Computed values

MoS2Se2W [P3m1], +4.5% biaxial strain in (0001), no Poisson relaxation / GW (G0W0 from LDA) (remark: doubtful) / calculated bandgap 0.79 eV [experiment: MoS2Se2W (alloy, P63/mmc): optical gap 1.74 eV (nanostructure, UV-Vis absorbance)]
strontium cobalt vanadium oxide (Sr3CoVO7) [Aea2] / PBE+U / max. atomic spin moment m_s 2.890 Bohr magnetons
Sc2InBN4 [P4/mmm] / SevenNet-0 (machine-learned potential) / single-crystal elastic constant C44 70.70 GPa
ordered Ge0.5Si0.5O2 [P321], uniaxial strain ∥ [0001]: +1% / rigid-ion Morse (force field) / E(ε) − E(0) 0.964 meV per atom / axial stress under uniaxial loading (tensile positive) 1.702 GPa